1. Cu2HgSnSe2Te2 (space group Fmm2): HSE mean atomic volume 28 Å³ per atom
2. rocksalt indium(III) nitride (space group Fm-3m), +3% uniaxial deformation along [110]: SevenNet-l3i5 (machine-learned potential) mean atomic volume 13 Å³ per atom; vs expt.: unstrained InN (P63mc): volume 15.39 Å³/atom (diffraction)
3. Sc2SnSe5 (space group P-1): optB88-vdW mean atomic volume 27 Å³ per atom
4. CsBaBi (space group P4/nmm): r2SCAN+rVV10 mean atomic volume 54 Å³ per atom
5. SrYAuSeTe2 (space group Cmcm): r²SCAN mean atomic volume 29 Å³ per atom
6. Y3OsZn2 (space group P4/mmm): HSE mean atomic volume 22 Å³ per atom
7. V3S4Se2 (space group P3m1): rVV10 mean atomic volume 19 Å³ per atom
8. K6H4IBr (space group C2/m): PET-OMat-S (machine-learned potential) mean atomic volume 30 Å³ per atom
9. B4NP2As (space group R3m): HSE mean atomic volume 11 Å³ per atom
10. YRuCoB2 (space group I-4m2): r²SCAN mean atomic volume 13 Å³ per atom
11. ScAgCuIn (space group F-43m): AM05 mean atomic volume 17 Å³ per atom
12. W2TaSi2C5 (space group P3m1): HSE12 mean atomic volume 12 Å³ per atom
13. ScNbMoGa (space group P4mm), +1% isotropic strain within the (110) plane: GGA-PBEsol mean atomic volume 17 Å³ per atom
14. cesium lead tribromide (space group R-3c), +1.5% isotropic strain within the (0001) plane: HSE mean atomic volume 42 Å³ per atom; vs expt.: unstrained CsPbBr3 (Pnma): volume 39.83 Å³/atom (diffraction)
15. ZrAu2Zn (space group Fm-3m): optB88-vdW mean atomic volume 18 Å³ per atom
16. ordered Al1.5Ga0.5CO (space group Fmm2), +1.6% uniaxial deformation along [010]: r2SCAN+SOC mean atomic volume 11 Å³ per atom
17. KRbPdH2 (space group Cmcm): MACE-MPA-0 (machine-learned potential) mean atomic volume 23 Å³ per atom
18. Nb2CSb MAX phase (space group P63/mmc): HSE mean atomic volume 16 Å³ per atom
19. SrPd2Ge2 (space group I4/mmm): PET-OMat-S (machine-learned potential) mean atomic volume 21 Å³ per atom
20. ordered Mg0.6Zn0.4S0.6Se0.4 (space group R3m), pressure: 1 GPa: GGA-PBEsol mean atomic volume 22 Å³ per atom
21. tungsten oxytribromide (space group C2/m), -1% uniaxial deformation along [100]: vdW-DF-cx mean atomic volume 24 Å³ per atom
22. YTiPtPd (space group F-43m): vdW-DF2 mean atomic volume 20 Å³ per atom
23. dimanganese nitride (space group P6_3/mmc), +1.2% isotropic strain within the (0001) plane: OFR2 mean atomic volume 9 Å³ per atom
24. Hf3CuZn2 (space group P4/mmm): r²SCAN mean atomic volume 17 Å³ per atom
25. Cu2As (space group P4/nmm): r2SCAN+rVV10 mean atomic volume 14 Å³ per atom; vs expt.: volume 14.21 Å³/atom (diffraction)
26. B3As2Sb (space group Imm2), +1.2% biaxial strain in the (010) plane: PET-OMat-S (machine-learned potential) mean atomic volume 16 Å³ per atom
27. LiAg2SbS4 (space group I-4): r²SCAN mean atomic volume 23 Å³ per atom
28. CaAg4P2 (space group Cmmm): r2SCAN+D3(BJ)-ATM mean atomic volume 18 Å³ per atom
29. CsNO2 (space group Imm2): revPBE0 mean atomic volume 27 Å³ per atom
30. V3C (space group Cmcm): r²SCAN mean atomic volume 11 Å³ per atom
31. TaTiN (space group P4/nmm): DFT-LDA mean atomic volume 12 Å³ per atom
32. NaPd2H (space group Fd-3m): GGA-PBEsol mean atomic volume 16 Å³ per atom